Simulation summary

Crystal	Space group	System	Functional	Result	lab value
tetragonal zinc aluminum selenide (ZnAl2Se4)	I-42m, #121	-	sX-LDA	calculated lowest direct bandgap 2.679 eV	ZnAl2Se4 (I-4): band gap = 3.52 eV (at 13 K, by optical spectroscopy, on a single crystal)
cubic trinickel silicide (Ni3Si)	Pm-3m, #221	(311) surface plane, film 6.3 angstroms in thickness	r2SCAN meta-GGA	surface energy per unit area 2.5 J/m²	-